DFT results

| compound | symmetry | case | expt. | functional | remark | computed bandgap energy [eV] |
|---|---|---|---|---|---|---|
| ordered In0.5Al0.5P | I-42d | (110)-oriented surface, 4.0 Å thick | In0.5Al0.5P (alloy, F-43m): smallest direct gap 2.69 eV (film, 5 K) | hybrid DFT (HSE06) | - | 2.80 |
| CmCl3 | P6_3/m | (0001)-oriented surface, 6.2 Å thick | - | HISS | - | 5.36 |
| TiTaW2 | F-43m | (110)-oriented surface, 4.5 Å thick | - | hybrid DFT (HSE06) | - | 0.00 |
| Pt6Ir4AlCo | Amm2 | - | - | r²SCAN+rVV10 | not the ground state | 0.00 |
| ordered Zr0.5Ti0.5NiGe | P-4m2 | - | - | DFT (LDA) | - | 0.67 |
| TiV2Ru | F-43m | (110)-oriented surface, 8.5 Å thick | - | hybrid DFT (HSE06) | - | 0.00 |
| Ta2Ti3C5 | Immm | - | - | DFT-PBEsol | - | 0.00 |
| MgScZr2 | - | (110) thin film, about 9 Å thick, with cadmium in place of the outermost magnesium | - | hybrid DFT (HSE06) | - | 0.00 |
| Hf2TiGa2 | P4/mbm | (100) surface, 6.9 Å film | - | hybrid DFT (HSE06) | - | 0.00 |
| BaSrCdPBi | Cmc2_1 | (100)-oriented surface, 9.2 Å thick | - | hybrid DFT (HSE06) | - | 0.82 |
| NbSnS3Se | Ima2 | - | - | hybrid DFT (HSE06) | - | 0.00 |
| MgGa5 | C2/m | (110)-oriented surface, 3.7 Å thick | - | DFT-PBEsol | - | 0.00 |